Within DFT (PBEsol), Hg5SSe4 [R3m] (-1% uniaxial strain along [0001]) is found to have a lattice parameter a of 4.322 Å, a c-axis lattice parameter of 52.28 Å, a ρ<sub>calc</sub> of 7.956 g/cm3, an average nearest-neighbour interatomic distance of 2.623 Å, a smallest first-neighbour distance of selenium of 2.648 Å and a longest Se–X distance (X = first-shell neighbor) of 2.664 Å.
Within DFT (PBEsol), an atomically thin sheet of PtHfS<sub>2</sub>Te<sub>2</sub> (+3% in-plane uniaxial strain perpendicular to the shortest lattice vector) (remark: doubtful) is found to have a smallest first-neighbour distance of tellurium of 2.632 Å.
nickel disilicide (NiSi<sub>2</sub>) [I4/mmm] was studied in PET-OMat-S (machine-learned potential), where its cell volume per atom equals 12.8 A^3/atom. Measurements on NiSi2 (Fm-3m) find a volume of 13.17 Å³/atom (diffraction).
Within DFT (PBEsol), FePdAgIn [F-43m] (at 4 GPa) is found to have a cell volume per atom of 15.5 A^3/atom.
Within r²SCAN+D3(BJ), ordered In<sub>0.75</sub>Ga<sub>0.25</sub>Se [P3m1] is found to have a m<sub>e</sub>* of 0.11 m₀.
Within DFT-LDA, Cu<sub>5</sub>Co<sub>3</sub> [P2/m] is found to have a net magnetization of 0.59 Bohr magnetons per atom.
trimagnesium diphosphide (Mg<sub>3</sub>P<sub>2</sub>) [P-3m1] (-0.5% equibiaxial strain in (0001)) was studied in PBE0@PBE, where its computed lowest direct bandgap equals 3.317 eV. Experiment gives unstrained Mg3P2 (Ia-3) a band gap of 1.6 eV (approximate value).
Within DFT (PBEsol), ferroelectric lithium metatantalate [R3c] (+2.4% equibiaxial strain in (0001)) is found to have a cell volume per atom of 10.9 A^3/atom. Experimentally, unstrained LiTaO3 (R3c) has a volume of 10.56 Å³/atom (diffraction).
ordered NbS<sub>0.5</sub>Se<sub>1.5</sub> [P-6m2] (+1.5% biaxial strain parallel to (0001), zero out-of-plane strain) was studied in RPBE (remark: doubtful), where its near-Fermi-level density of states (DOS, window half-width ≈ 0.4 eV) equals 0.717 states/eV per atom.
VNbN<sub>2</sub> [P3m1] (+1% biaxial strain parallel to (0001), zero out-of-plane strain) was studied in DFT (PBE), where its near-Fermi-level density of states (DOS, window half-width ≈ 0.2 eV) equals 0.412 states/eV per atom, its elastic strain energy equals 4.115 meV atom⁻¹ and its mean in-plane normal stress in the tension-positive convention equals 6.788 GPa.
CuPF<sub>4</sub> [Cmmm] (P = 8 GPa) was studied in DFT (PBE), where its net magnetization equals 0.02 Bohr magnetons per atom.
Within WC, Pt5Ir3Si8 [Pm] (at 4.5 GPa) is found to have a near-Fermi-level density of states (DOS, window half-width ≈ 0.4 eV) of 0.187 states/eV per atom.
Sb<sub>2</sub>Se<sub>2</sub>Te [R-3m] (+2% equibiaxial strain in (0001)) was studied in DFT-LDA (remark: doubtful: the gap is so narrow that the bands may be crossed or inverted), where its computed energy gap equals 0.03 eV.
ZnSnSe2 [P4mm] was studied in rev-vdW-DF2, where its ρ<sub>calc</sub> equals 5.391 g/cm3, its average nearest-neighbour interatomic distance equals 2.636 Å, its lattice parameter a equals 5.067 Å, its c-axis lattice parameter equals 16.41 Å and its ⟨d<sub>NN</sub>⟩ (Se site, 4-fold coordination) equals 2.716 Å.
Fe<sub>6</sub>Nd<sub>3</sub>Li<sub>2</sub> [Im-3m] was studied in DFT (PBE), where its lattice parameter a equals 9.109 Å.
Hg<sub>5</sub>CdTe<sub>6</sub> [Pm] was studied in PET-OMat-S (machine-learned potential), where its E<sub>form</sub> equals -0.21 eV per atom.
Pb<sub>2</sub>Co<sub>3</sub>Fe<sub>3</sub>C<sub>2</sub> [Pmmm] (+1% equibiaxial strain in (100)) was studied in DFT (PBEsol), where its cell volume per atom equals 11.7 A^3/atom.
Within DFT-LDA, NiAs-type titanium monosulphide is found to have an E<sub>form</sub> of -1.78 eV per atom. As measured, TiS (P63/mmc) has a formation enthalpy of -65 kcal/mol (298 K).
TiHfSi<sub>2</sub>O<sub>8</sub> [I-4m2] (-2.4% equibiaxial strain in (001)) was studied in DFT (PBE) (remark: doubtful), where its elastic strain energy equals 14.83 meV atom⁻¹.
Within DFT (PBEsol), CdSiMoO<sub>6</sub> [P312] (remark: doubtful) is found to have a hole effective mass (harmonic mean over directions) of 1.100 m₀.
NiHfGe [F-43m] was studied in DFT (PBEsol) (remark: doubtful), where its orientationally averaged electronic relative permittivity ε<sub>r</sub>,∞ equals 19.66.
ZnCd<sub>2</sub>MgSe<sub>4</sub> [Amm2] was studied in PET-OMAD-S+D3(BJ) (machine-learned potential), where its E<sub>form</sub> equals -0.67 eV per atom.
Ge2BiSb3Te8 [R3m] was studied in DFT-LDA (remark: doubtful: the gap is so narrow that the bands may be crossed or inverted), where its computed lowest direct bandgap equals 0.139 eV.
SnSi4C3Ge2 [P3m1] was studied in DFT-LDA, where its near-Fermi-level density of states (DOS, window half-width ≈ 0.2 eV) equals 0.219 states/eV per atom.
Within DFT (PBE), AlGaLi<sub>2</sub>O<sub>4</sub> [C2/m] is found to have a lattice parameter a of 9.783 Å, a b-axis length of 2.880 Å, a c-axis lattice parameter of 5.006 Å, a ρ<sub>calc</sub> of 4.170 g/cm3, an average nearest-neighbour interatomic distance of 1.989 Å and a β (conventional cell) of 99.66 degrees.
Within PET-OMat-S (machine-learned potential), Ru<sub>3</sub>PtGeSi<sub>3</sub> [Pm] is found to have an E<sub>form</sub> of -0.53 eV per atom.
Within DFT (PBE), ZnHg<sub>2</sub>S<sub>2</sub>Se [P3m1] (using the Cd<sub>2</sub>ZnS<sub>2</sub>Se cell parameters) is found to have a bulk elastic modulus of 57 GPa.
Within r2SCAN meta-GGA, Hf3S4Se2 [P-3m1] (+2% biaxial strain in the (0001) plane, other dimensions held) is found to have a computed energy gap of 0.74 eV.
Within DFT (PBEsol), GeCO4 [F-43m] is found to have a computed lowest direct bandgap of 3.078 eV.
AlTa [P-6m2] was studied in DFT (PBEsol), where its near-Fermi-level density of states (DOS, window half-width ≈ 0.2 eV) equals 0.503 states/eV per atom and its Fermi-surface average of v<sub>F</sub> equals 5.781 10⁵ m/s.
Ga3NPAs [P3m1] was studied in PET-OMat-S (machine-learned potential) (remark: without LO-TO splitting), where its highest Γ-point phonon frequency equals 547 cm^-1.
Within DFT (PBE), LiPSe<sub>2</sub> [Cc] (using the LiAsSe<sub>2</sub> cell parameters) is found to have an average nearest-neighbour interatomic distance of 2.400 Å and a ⟨d<sub>NN</sub>⟩ (P site, 3-fold coordination) of 2.329 Å.